trigonal Ba1 Fe1 O6 Te1 (P312) by MACE-MPA-0 (machine-learned potential) → volume 15.9 Å³/atom
LuSc2CuO6 (P-1) by PBEsol → volume 11.2 Å³/atom
monoclinic Cd1 O4 Si1 Zn1 (P2/m) by SevenNet-0+D3(BJ) (machine-learned potential) → volume 10.1 Å³/atom
Ti6Fe4AlIn (I4/mmm) by SevenNet-0 (machine-learned potential) → volume 14.9 Å³/atom
monoclinic ordered Ti2Ru3BiSb0.5As0.5 (Cm) by HSE06 → volume 16.6 Å³/atom
monoclinic Mo1 Ta3 W1 (C2/m) by r2SCAN → volume 17.0 Å³/atom
CaLa2Ni2 (Cmmm) by r2SCAN+rVV10 → volume 26.2 Å³/atom
orthorhombic Cr1 Ir4 Mn1 Ti6 (Amm2) by r2SCAN → volume 14.3 Å³/atom
monoclinic Cr1 I1 Te2 (C2/m) by MACE-MPA-0+D3(BJ) (machine-learned potential) (remark: doubtful: it relaxed to a cell whose proportions differ from the given one's by over 8%) → volume 29.7 Å³/atom
TiNiSi-type TiPtGe by PET-MAD-S 1.6 (machine-learned potential) → volume 15.6 Å³/atom
Zr8Sn2C4SbAs (Imm2) by PBEsol → volume 17.2 Å³/atom
monoclinic Ag2 Ga9 Mg3 (C2/m) by r2SCAN → volume 18.0 Å³/atom
TaRu (C2/c) by PBEsol → volume 15.6 Å³/atom; vs expt.: TaRu (P4/mmm): volume = 15.96 Å³/atom (diffraction)
monoclinic tellurium disulfide (TeS2) (C2) by LDA → volume 23.2 Å³/atom
WC-type vanadium nitride by optB86b-vdW → volume 8.5 Å³/atom; vs expt.: VN (Fm-3m): volume = 8.82 Å³/atom (293 K, diffraction)
L12 VPd3 by PET-OMat-S (machine-learned potential) → volume 14.8 Å³/atom; vs expt.: VPd3 (I4/mmm): volume = 14.34 Å³/atom (diffraction)
MgBeSi2As3P (P1) by HSE03 → volume 20.5 Å³/atom
orthorhombic Co1 Fe4 Ir7 (Cmmm) by PET-OMat-S (machine-learned potential) (remark: not the ground state) → volume 13.3 Å³/atom
tetragonal Ag1 In2 Zr1 (P4/mmm) by PBEsol → volume 20.2 Å³/atom
monoclinic Al1 Nb1 O7 Sc2 (Cm) by r2SCAN+rVV10 → volume 12.9 Å³/atom
cubic As3 Bi1 Ga4 (P-43m) by PBEsol → volume 24.8 Å³/atom
monoclinic gallium(II) sulfide (GaS) (Cm) by r2SCAN+D3(BJ) → volume 21.5 Å³/atom; vs expt.: GaS (P63/mmc): volume = 21.57 Å³/atom (diffraction)
orthorhombic Ag2 Hg1 La4 Sn1 (Pmmm) by OFR2 → volume 28.0 Å³/atom
TiReMoS3Se3 (Cm) by LDA → volume 18.2 Å³/atom